formula	symmetry	theory	remark	result	experimental value
monoclinic LiSO₃F	C2/m	r2SCAN+rVV10	-	volume 12 Å³/atom	volume = 13.50 Å³/atom (diffraction)
Zn0.75Mg0.25O–ZnO heterointerface on a (0001) Zn0.75Mg0.25O substrate	-	HSE06 + spin-orbit coupling	-	conduction band step from the first layer to the second layer -0.362 eV; computed energy gap of the first layer 3.04 eV; computed energy gap of the second layer 2.47 eV	-
C2/m Al₂O₃(100)/R-3m LaCuO₂(01-12) heterostructure	-	r2SCAN+rVV10 with HSE06 band edges	-	valence band step from the substrate to the film -1.45 eV; conduction band step from the substrate to the film 1.37 eV	-
P-4m2 Ga₂AsP(001) [zincblende (100)] covered by Fm-3m LuS(100), coincidence cell 2	-	r2SCAN+rVV10 with HSE06 band edges	this method failed a lab check: a barrier's change between two metals on one substrate	barrier height ΦBn 0.843 eV; barrier height ΦBp 0.917 eV	-
V3C	Cmcm	DFT-r2SCAN	-	bulk modulus B0 259 GPa	-
Fm-3m Rh(111) on P4/mmm FePt(101)	-	r2SCAN+rVV10	-	work of separation W_sep 4.69 J/m^2; d_min (film–substrate) 2.64 Å; work function difference (film minus the substrate) 0.426 eV	-
InAs–Al0.4375In0.5625As heterointerface on a (001) Al0.4375In0.5625As substrate	-	HSE06 + spin-orbit coupling	-	conduction band step from the first layer to the second layer 0.600 eV; valence band step from the second layer to the first layer 0.361 eV; computed energy gap of the first layer 0.325 eV; computed energy gap of the second layer 1.29 eV	-
triclinic Na₇Al₃O₈	P-1	DFT-r2SCAN	-	computed smallest direct band-gap energy Eg,dir 3.57 eV	-